Simulation summary

alpha-titanium (space group P6_3/mmc, #194) by DFT-r2SCAN => elastic constant C13 76.28 GPa, elastic constant C33 197.6 GPa, elastic constant C44 51.79 GPa, Poisson's ratio (Hill average) 0.305, longitudinal speed of sound in a polycrystal 6.394 km/s, transverse speed of sound in a polycrystal 3.387 km/s [experiment: C13 69 GPa (α, hexagonal close-packed, single crystal, 298 K, adiabatic), C33 180.7 GPa (single crystal), C44 46.5 GPa (α (hcp), single crystal, 298 K), Poisson's ratio 0.34 (>99% pure), longitudinal speed of sound 6070 m/s (298 K), transverse speed of sound 3.12 km/s]
ordered AlSb0.25As0.5P0.25 (space group P-42m, #111) by DFT-PBE => elastic constant C13 47.39 GPa, elastic constant C33 100.3 GPa, elastic constant C44 48.36 GPa, Poisson's ratio (Hill average) 0.256, Vickers hardness (empirical estimate) 5.717 GPa, longitudinal speed of sound in a polycrystal 5.748 km/s
AlB2-type MgB2 (space group P6/mmm) by DFT-r2SCAN => elastic constant C13 37.21 GPa, elastic constant C33 275.5 GPa, elastic constant C44 74.58 GPa, Poisson's ratio (Hill average) 0.175, longitudinal speed of sound in a polycrystal 11.01 km/s, transverse speed of sound in a polycrystal 6.913 km/s [experiment: Poisson's ratio 0.183 (ceramic, resonant ultrasound spectroscopy)]
C2MoTa (space group P4/mmm, #123) by DFT-PBE => elastic constant C13 153.4 GPa, elastic constant C33 669.8 GPa, elastic constant C44 150.0 GPa, Poisson's ratio (Hill average) 0.258, longitudinal speed of sound in a polycrystal 7.086 km/s, transverse speed of sound in a polycrystal 4.048 km/s
ordered In0.5Al0.5BN2 (space group P3m1, #156) by DFT-PBE => elastic constant C13 102.5 GPa, elastic constant C33 594.8 GPa, elastic constant C44 72.31 GPa
ordered Hg0.5Mg0.5S (space group P3m1, #156) by DFT-PBE => elastic constant C13 36.20 GPa, elastic constant C33 85.66 GPa, elastic constant C44 14.56 GPa
AlAs2Ga2P (space group P3m1, #156) by DFT-PBEsol => elastic constant C13 36.99 GPa, elastic constant C33 151.2 GPa, elastic constant C44 39.13 GPa, Poisson's ratio (Hill average) 0.254, Vickers hardness (empirical estimate) 6.731 GPa, longitudinal speed of sound in a polycrystal 5.542 km/s
C2HfTa (space group P4/mmm, #123) by rev-vdW-DF2 => elastic constant C13 119.2 GPa, elastic constant C33 655.2 GPa, elastic constant C44 196.9 GPa, Poisson's ratio (Hill average) 0.201, longitudinal speed of sound in a polycrystal 6.544 km/s, transverse speed of sound in a polycrystal 4.002 km/s
C2MoV (space group P4/mmm, #123) by DFT-PBEsol => elastic constant C13 153.3 GPa, elastic constant C33 738.7 GPa, elastic constant C44 164.3 GPa, Poisson's ratio (Hill average) 0.248, longitudinal speed of sound in a polycrystal 9.185 km/s, transverse speed of sound in a polycrystal 5.315 km/s
ordered In0.5Ga0.5P (space group P-4m2, #115) by DFT-r2SCAN => elastic constant C13 58.88 GPa, elastic constant C33 119.8 GPa, elastic constant C44 54.94 GPa, Poisson's ratio (Hill average) 0.268, Vickers hardness (empirical estimate) 6.513 GPa, longitudinal speed of sound in a polycrystal 5.529 km/s
BiScSe2Te (space group R3m, #160) by DFT (LDA) => elastic constant C13 27.28 GPa, elastic constant C33 66.32 GPa, elastic constant C44 27.46 GPa, Poisson's ratio (Hill average) 0.254
Al3AsP2 (space group I-4m2, #119) by DFT-PBE => elastic constant C13 56.93 GPa, elastic constant C33 117.3 GPa, elastic constant C44 57.14 GPa
zinc silicon nitride (space group P3m1, #156) by revPBE => elastic constant C13 67.30 GPa, elastic constant C33 342.1 GPa, elastic constant C44 65.06 GPa, Poisson's ratio (Hill average) 0.269, longitudinal speed of sound in a polycrystal 7.628 km/s, transverse speed of sound in a polycrystal 4.290 km/s
CsLaTe2 (space group R-3m, #166) by DFT (LDA) => elastic constant C13 21.91 GPa, elastic constant C33 52.39 GPa, elastic constant C44 21.50 GPa, Poisson's ratio (Hill average) 0.268, longitudinal speed of sound in a polycrystal 3.154 km/s, transverse speed of sound in a polycrystal 1.774 km/s
molybdenum monoarsenide (space group I4_1md, #109) by DFT-PBEsol => elastic constant C13 151.2 GPa, elastic constant C33 260.7 GPa, elastic constant C44 82.51 GPa
ordered Hg0.25Zn0.75S0.75Se0.25 (space group P3m1, #156) by DFT-PBE => elastic constant C13 36.84 GPa, elastic constant C33 118.0 GPa, elastic constant C44 22.04 GPa
La2Si3N4O3 (space group P-421m) by DFT-PBE => elastic constant C13 85.90 GPa, elastic constant C33 234.5 GPa, elastic constant C44 70.65 GPa, Poisson's ratio (Hill average) 0.269, longitudinal speed of sound in a polycrystal 7.253 km/s, transverse speed of sound in a polycrystal 4.077 km/s
ordered Hg0.5Zn0.5S (space group P3m1, #156) by DFT-PBEsol => elastic constant C13 47.82 GPa, elastic constant C33 127.8 GPa, elastic constant C44 19.80 GPa, Poisson's ratio (Hill average) 0.349, longitudinal speed of sound in a polycrystal 3.947 km/s, transverse speed of sound in a polycrystal 1.901 km/s
ordered NiAs0.5Sb0.5 (space group P-6m2, #187) by DFT-PBE => elastic constant C13 90.47 GPa, elastic constant C33 182.3 GPa, elastic constant C44 42.17 GPa, Poisson's ratio (Hill average) 0.350, longitudinal speed of sound in a polycrystal 4.660 km/s, transverse speed of sound in a polycrystal 2.239 km/s
Al3As2Sb (space group I-4m2) by DFT-PBEsol => elastic constant C13 49.10 GPa, elastic constant C33 95.04 GPa, elastic constant C44 44.59 GPa
ordered Zr0.5Ti0.5N (space group P4/mmm, #123) by DFT-r2SCAN => elastic constant C13 117.7 GPa, elastic constant C33 585.6 GPa, elastic constant C44 143.2 GPa, Poisson's ratio (Hill average) 0.238, longitudinal speed of sound in a polycrystal 8.883 km/s, transverse speed of sound in a polycrystal 5.207 km/s
InLi5N2Te (space group P4/mmm, #123) by DFT (LDA) => elastic constant C13 25.92 GPa, elastic constant C33 149.6 GPa, elastic constant C44 15.59 GPa
ordered GaTe0.5Se0.5 (space group P6_3mc, #186) by DFT (LDA) => elastic constant C13 12.02 GPa, elastic constant C33 35.84 GPa, elastic constant C44 9.59 GPa, Poisson's ratio (Hill average) 0.250
AlHf (space group P4/mmm, #123) by DFT-r2SCAN => elastic constant C13 84.86 GPa, elastic constant C33 173.6 GPa, elastic constant C44 108.4 GPa, Poisson's ratio (Hill average) 0.253, longitudinal speed of sound in a polycrystal 4.811 km/s, transverse speed of sound in a polycrystal 2.765 km/s